## CdZnS2 (Pmm2), neutral Cd vacancy (site 1 of 2), 24-atom cell
r2SCANh results
remark: doubtful: the moment doesn't fit the electron count, so bands are partly filled on this k-mesh
calculated largest eigenvalue gap in the neighborhood of the Fermi level: 1.947 eV
calculated energy gap between occupied and unoccupied states: 0.000 eV
net spin magnetization integrated over the cell: 0.999 μB
maximum site-projected spin moment: 0.224 μB

## ZnMgO2 (P-4m2)
AM05 results
calculated largest eigenvalue gap in the neighborhood of the Fermi level: 1.757 eV
calculated energy gap between occupied and unoccupied states: 1.757 eV
measured: ZnMgO2 (alloy, P63mc): band gap = 4.5 eV (film)